CdSc₂Zr (P4/mmm), +0.75% biaxial strain in the (001) plane / N12 / cell volume per atom: 22 Å3/atom
Cr4Cd2CAs (P-3m1) / PET-OMat-S (machine-learned potential) (remark: not the ground state; doubtful: it relaxed to a cell whose proportions differ from the given one's by over 8%) / E_f: 0.2 eV per atom
Ge₃Pb₆Sn (I4̄m2), +3% biaxial strain in the (001) plane / r²SCAN / lattice strain Δd/d_0 of the (001) planes: -3.663 %
BiFeO₃ (bismuth ferrite) (P4mm) / rev-vdW-DF2 / cell volume per atom: 13 Å3/atom; vs measured: BiFeO3 (R3c): volume = 12.47 Å³/atom (295 K, diffraction)
Ag₆Al₅Ti (Cmmm), +1% biaxial strain in the (001) plane / r²SCAN / lattice constant a: 4.103 Å / cell parameter along the b axis: 12.38 Å / c: 7.806 Å / density ρ: 6.951 g cm⁻³ / average distance from each atom to its closest neighbor: 2.781 Å / d_min(Al–first shell): 2.733 Å
PtSe₆Ti₂ (C2/m), at 6 GPa / r2SCAN-L / average DOS within approximately ±0.2 eV of the Fermi level: 0.159 states/eV per atom
AlMoO₂ (R3̄m), at 16 GPa / PBEsol+DMFT / largest paramagnetic-state d-shell local moment at long times: 0.058 μB / max. instantaneous d moment: 1.604 μB / effective mass enhancement: 1.106
AsBa₂GeSb (P2₁/m) / PBEsol / E_f: -0.8 eV per atom
IMgSbTe₂ (C2/m) / r²SCAN / cell volume per atom: 34 Å3/atom
AsCu₂Ga₄PSe₄ (C222), on the lattice of Cu2Al4AsPSe4 / HSE06 / calculated energy band gap: 1.1 eV
Co₃Mn₄Ni (I4/mmm) / MACE-MPA-0 (machine-learned potential) / incompressibility: 172 GPa
CrTi₂ (I4/mmm) / SCAN / E_f: 0.1 eV per atom
TiIn2AlO6 (R3), -2% biaxial strain in the (0001) plane / LAK / average DOS within approximately ±0.2 eV of the Fermi level: 0.462 states/eV per atom / spin polarisation near the Fermi level: 96.62 % / highest spin moment of any atom: 0.846 μB
Cd₃MgS₂Te₂ (Pm) / HSE06 / calculated lowest direct band-gap energy E_dir: 1.190 eV
CrCu₂Fe₅ (I4/mmm) / PBEsol+DMFT / calculated energy band gap: 0.0 eV
HfS₃Se₅Sn₃ (P3m1), -2% biaxial strain in the (0001) plane / r2SCANh / calculated lowest direct band-gap energy E_dir: 1.786 eV / median optical transition energy: 5.682 eV